r²SCAN+rVV10 predicts that orthorhombic Cs$_2$LiYBi$_2$ in No. 26 has a magnetization M of 0.00 μB per atom. DFT-HSE06 predicts that monoclinic Lu$_3$TaO$_4$N$_2$ in No. 14 has a calculated VBM–CBM gap of 3.97 eV. r²SCAN+U+rVV10 gives dittmarite-type KMnPO$_4$·H$_2$O a cell volume per atom of 11.3 Å3/atom. r²SCAN+rVV10 predicts that monoclinic Rb$_3$Pd$_2$Sc$_3$Se$_{10}$ in No. 12 (treated as non-magnetic) has a density of 4.56 g/cm³ and a cohesive energy E$_c$ of 4.14 eV atom⁻¹. DFT-r2SCAN predicts that rhombohedral Rh$_4$Pt$_2$Al$_7$ in No. 166 has a cell volume per atom of 14.2 Å3/atom. Experimentally, Li2NiF4 (inverse spinel, Fd-3m) has a density of 3.44 g/cm³. DFT-PBE predicts that orthorhombic Li$_2$NiF$_4$ in No. 74 has a density of 3.32 g/cm³, a decomposition energy (negative if stable) of -6 meV/atom and a cohesive energy E$_c$ of 4.23 eV atom⁻¹. r²SCAN+rVV10 predicts that monoclinic RbAuTiTe$_3$ in No. 11 has a shear modulus of 16 GPa and an E-modulus of 41 GPa. r²SCAN+rVV10 predicts that MnVTe2 in R-3m has a density of 6.31 g/cm³, a decomposition energy (negative if stable) of 80 meV/atom and a cohesive energy E$_c$ of 3.87 eV atom⁻¹. Experiment gives AlP (phase not stated) a band gap of 2.45 eV (approximate). DFT-HSE06 gives orthorhombic AlP in No. 39 a calculated VBM–CBM gap of 2.79 eV. DFT-PBE gives Al₃Pd₂U in P6/mmm, #191 a magnetization M of 0.00 μB per atom. DFT-r2SCAN gives orthorhombic ordered Ge$_{0.75}$Si$_{0.25}$O$_2$ in No. 65 a cell volume per atom of 8.9 Å3/atom. In experiments on K2ReCl6 (Fm-3m), the volume is 26.64 Å³/atom (diffraction). DFT-r2SCAN gives monoclinic K$_2$ReCl$_6$ in No. 14 a cell volume per atom of 27.1 Å3/atom. r²SCAN+rVV10 predicts that triclinic SbH$_2$AsO$_6$ in No. 1 has a heat of formation of -1.26 eV atom⁻¹. DFT-r2SCAN predicts that tetragonal RbNaMn$_2$P$_2$ in No. 129 has a heat of formation of -0.68 eV atom⁻¹. r²SCAN, harmonic predicts that LiAc2TaO6 in R-3 has a r2SCAN wavenumber of the lowest Γ-point optical phonon (negative when imaginary) of -47 cm-1, a highest Γ-point phonon frequency without LO-TO splitting (r2SCAN) of 754 cm-1, a lowest cell-doubling phonon frequency (r2SCAN, negative if imaginary) of 18 cm-1, a r2SCAN imaginary soft-mode frequency (most negative value, 0 if none) of -47 cm-1 and a maximum phonon energy ħω_max (r²SCAN) of 754 cm-1. DFT-r2SCAN gives NdRbTe₄ in P4/nbm, #125 a density of 5.48 g/cm³ and a decomposition energy (negative if stable) of -12 meV/atom. DFT-HSE06 predicts that trigonal Ni$_4$Mn$_5$F$_{18}$ in No. 150 has a magnetization M of 0.63 μB per atom. DFT-r2SCAN gives cubic LiMnPdSn in No. 216 a cell volume per atom of 16.0 Å3/atom. DFT-r2SCAN predicts that TbAu2Pb5 in P4/mmm has a density of 12.07 g/cm³, a decomposition energy (negative if stable) of 36 meV/atom and a total density of states (TDOS) at E$_F$ of 0.40 per eV per atom. r²SCAN+U+rVV10 gives orthorhombic Cs$_2$VO$_3$ in No. 63 (remark: the magnetic order is undecided) a magnetization M of 0.17 μB per atom. DFT-r2SCAN gives hexagonal CaOsB in No. 194 a shear modulus of 46 GPa and an E-modulus of 122 GPa. a study of an altermagnet's splitting in HSE06 (with r²SCAN+rVV10's k-mesh correction) predicts that orthorhombic AgMnCl$_3$ in No. 36 (remark: from a coarse k-mesh) has an average altermagnetic spin splitting (HSE06) of 0.032 eV. DFT-r2SCAN predicts that Ti3Fe3Si2B in P-62m has a largest site-resolved magnetic moment of 1.75 μB, a spontaneous magnetization of 0.00 T, a magnitude of the spin polarization at the Fermi level of 0.0 % and an energy advantage of parallel spin alignment over the best alternative arrangement of -124 meV per magnetic atom. DFT-r2SCAN predicts that monoclinic MnFe$_2$AlO$_4$(OH)$_4$ in No. 4 has a largest site-resolved magnetic moment of 3.80 μB, a spontaneous magnetization of 0.00 T and an energy advantage of parallel spin alignment over the best alternative arrangement of -191 meV per magnetic atom. r²SCAN+U predicts that LiCoSbO4 in Imma has a spin-spiral stabilization energy relative to the most stable collinear configuration of 0.0 meV per magnetic atom, a twist rate of the spin spiral of 0 ° per nm, a canting angle from collinear alignment of the spin spiral's closest spins that rotate relative to each other of 0.00 deg and a fraction of the spin-twist energy cost canceled by competing exchange interactions of 80 %. DFT-r2SCAN gives Fe2CoNi in Fm-3m an energy advantage of parallel spin alignment over the best alternative arrangement of 166 meV per magnetic atom. DFT-r2SCAN gives K2CSe3 in C2/c a cell volume per atom of 30.7 Å3/atom. DFT-r2SCAN gives KIn4 in I4/mmm a density of 5.52 g/cm³, a cohesive energy E$_c$ of 2.34 eV atom⁻¹ and a total density of states (TDOS) at E$_F$ of 0.24 per eV per atom. r²SCAN+U+V (U and V by linear response) gives tetragonal Ba$_2$Fe$_2$O$_5$ in No. 121 (element: Fe) a largest magnetic moment on any atom calculated with r2SCAN+U+V of 3.72 μB. r²SCAN+U gives triclinic Sr$_2$CoTcO$_6$ in No. 2 a density of 5.83 g/cm³ and a decomposition energy (negative if stable) of -27 meV/atom. DFT-r2SCAN gives orthorhombic NaCuPt$_2$O$_6$ in No. 65 a largest site-resolved magnetic moment of 0.49 μB, a spontaneous magnetization of 0.00 T, a magnitude of the spin polarization at the Fermi level of 0.0 % and an energy advantage of parallel spin alignment over the best alternative arrangement of -8 meV per magnetic atom. r²SCAN+U predicts that triclinic LiMnF$_4$ in No. 2 (remark: the magnetic order is undecided) has a largest site-resolved magnetic moment of 3.27 μB, a spontaneous magnetization of 0.48 T and an energy advantage of parallel spin alignment over the best alternative arrangement of 0.0 meV per magnetic atom.